Within PET-OMAD-S (machine-learned potential), ZrTi₃Si₄ (space group Pm, no. 6) is found to have a mean atomic volume of 15.3 Å³/atom. Within SevenNet-l3i5 (machine-learned potential), Sr4HgCdGe2 (space group R-3m) (-2% biaxial strain in the (11-20) plane) is found to have a mean atomic volume of 29.8 Å³/atom. NiAs-type SnCu (space group P6₃/mmc, no. 194) was studied in SevenNet-0 (machine-learned potential), where its mean atomic volume equals 19.4 Å³/atom. When it is measured, the volume is 19.33 Å³/atom (diffraction). Within PBE, Cd4Se3Te (space group P3m1) is found to have a mean atomic volume of 31.1 Å³/atom. Ca2Pd3Ge (space group R-3m) was studied in PBE, where its mean atomic volume equals 19.2 Å³/atom. Within PBE, CsGaS₂-mC16 (-1% uniaxial strain along [010]) is found to have a mean atomic volume of 33.0 Å³/atom. When unstrained CsGaS2 (C2/c) is measured, the volume is 30.83 Å³/atom (diffraction). Within r2SCAN+D4, α-MgCl₂ (space group R3̄m, no. 166) is found to have a mean atomic volume of 22.2 Å³/atom. Experiment gives MgCl2 (R-3m) a volume of 21.88 Å³/atom (diffraction). TiNiSi₄ (space group R3̄m, no. 166) (-1% uniaxial strain along [11-20]) was studied in PBEsol, where its mean atomic volume equals 14.4 Å³/atom. Within MACE-MPA-0+D3(BJ) (machine-learned potential), BiOCl (space group Pnma) is found to have a mean atomic volume of 19.3 Å³/atom. Measurements on BiOCl (P4/nmm) find a volume of 18.59 Å³/atom (diffraction). PtFeNi₆ (space group Fm3̄m, no. 225) was studied in PET-OMat-S (machine-learned potential), where its mean atomic volume equals 11.6 Å³/atom. Zn₂GeSiN₄ (space group P2₁, no. 4) (-0.5% biaxial strain in the (001) plane) was studied in PET-MAD-S 1.6 (machine-learned potential), where its mean atomic volume equals 10.7 Å³/atom. Na3In (space group Fm-3m) was studied in WC, where its mean atomic volume equals 28.8 Å³/atom. Within PBEsol, In₃GaTe₃Se (space group Immm, no. 71) (+0.8% uniaxial strain along [100]) is found to have a mean atomic volume of 27.2 Å³/atom. Within PW91, ZnAl₂S₄ (space group Fd3̄m, no. 227) is found to have a mean atomic volume of 18.3 Å³/atom. Experiment gives it a volume of 17.88 Å³/atom (diffraction). B2 MgY (space group Pm-3m) was studied in AM05, where its mean atomic volume equals 26.9 Å³/atom. Experimentally, MgY (Pm-3m) has a volume of 27.37 Å³/atom (diffraction). Within PBE, InAuO (space group Cmme, no. 67) is found to have a mean atomic volume of 21.7 Å³/atom. MgRh₆P₄ (space group P6̄m2, no. 187) was studied in r2SCAN, where its mean atomic volume equals 13.7 Å³/atom. As measured, MgRh6P4 (P-6m2) has a volume of 13.69 Å³/atom (diffraction). Within PET-OMat-S (machine-learned potential), HfTaSi₈C₁₀ (space group Cm, no. 8) is found to have a mean atomic volume of 11.4 Å³/atom. Ta3VSe10 (space group Cm) (+2% biaxial strain in the (001) plane) was studied in MACE-MPA-0 (machine-learned potential) (remark: doubtful: it relaxed to a cell whose proportions differ from the given one's by over 8%), where its mean atomic volume equals 31.0 Å³/atom. ZrWMo₂N₄ (space group P2/m, no. 10) (-1% biaxial strain in the (010) plane) was studied in PBE, where its mean atomic volume equals 10.5 Å³/atom. alpha-PbO was studied in r2SCAN+rVV10, where its mean atomic volume equals 19.9 Å³/atom. Experiment gives PbO (P4/nmm) a volume of 19.84 Å³/atom (diffraction). Within PBEsol, HfZr2O6 (space group Immm) (at 8 GPa) is found to have a mean atomic volume of 10.4 Å³/atom. RuNi₄Si₁₀ (space group Immm, no. 71) was studied in PET-OMat-S (machine-learned potential), where its mean atomic volume equals 13.7 Å³/atom. Cr₅Te₈ (space group P3̄m1, no. 164) (+2% biaxial strain in the (0001) plane) was studied in PET-OMat-S (machine-learned potential), where its mean atomic volume equals 25.7 Å³/atom.